{"formula": "GeSb2S2Te2", "sg": "I-4m2, #119", "xc": "PBE", "enthalpy of formation [eV/atom]": 0.00}
{"formula": "Al2Ga3BN6", "sg": "Cm, #8", "xc": "revTPSS", "calculated lowest direct bandgap [eV]": 2.800}
{"formula": "NbSiC2", "sg": "P3m1, #156", "case": "uniaxial [1-100] strain of +1.5%, laterally clamped", "xc": "PBE", "near-Fermi-level density of states (DOS, window half-width ≈ 0.2 eV) [states/eV per atom]": 0.228}
{"formula": "ordered Cd0.75Zn0.25Se", "sg": "Cm, #8", "case": "+2% isotropic strain within the (010) plane", "xc": "GLLB-SC", "CBM effective mass [m₀]": 0.10}
{"formula": "ZnSiO3", "sg": "C2/m, #12", "case": "uniaxial strain ∥ [010]: +3%", "xc": "PBE", "longest Zn–X distance (X = first-shell neighbor) [Å]": 2.031, "mean ε_trans [%]": -0.572}
{"formula": "Al2Zn2O5", "sg": "P6_3/mmc, #194", "case": "at p = 12 GPa", "xc": "rigid-ion Morse (force field)", "V/N [Å³/atom]": 9.5}
{"formula": "Cd3HgS2Te2", "sg": "P3m1, #156", "xc": "PET-OMat-S (machine-learned potential)", "incompressibility [GPa]": 41}
{"formula": "ZnSn2CaS4", "sg": "P4mm, #99", "case": "at p = 2 GPa", "xc": "HSE06", "calculated band-gap energy [eV]": 0.00}
{"formula": "NaFe2AgF7", "sg": "Imma", "xc": "r2SCAN", "net magnetic moment μ [Bohr magnetons per atom]": 0.82}
{"formula": "NbCoS4", "case": "2D form, uniaxial ε = +1% along the shortest lattice translation", "xc": "PBE", "remark": "doubtful: the gap is so narrow that the bands may be crossed or inverted", "calculated lowest direct bandgap [eV]": 0.054}
{"formula": "CdZnGeO3", "sg": "P4mm, #99", "xc": "r²SCAN+rVV10", "mass density [g/cc]": 5.866, "average nearest-neighbour interatomic distance [Å]": 2.092, "cell parameter a [Å]": 3.939, "lattice constant c [Å]": 10.89, "Ge-site bond length averaged over the 4 nearest neighbours [Å]": 2.169}
{"formula": "BrF3", "sg": "Cmc2_1, #36", "case": "+0.5% isotropic strain within the (001) plane", "expt.": "unstrained BrF3 (Cmc21): volume 16.07 Å³/atom (diffraction)", "xc": "vdW-DF-C09", "remark": "doubtful: it relaxed to a cell whose proportions differ from the given one's by over 8%", "V/N [Å³/atom]": 14.8}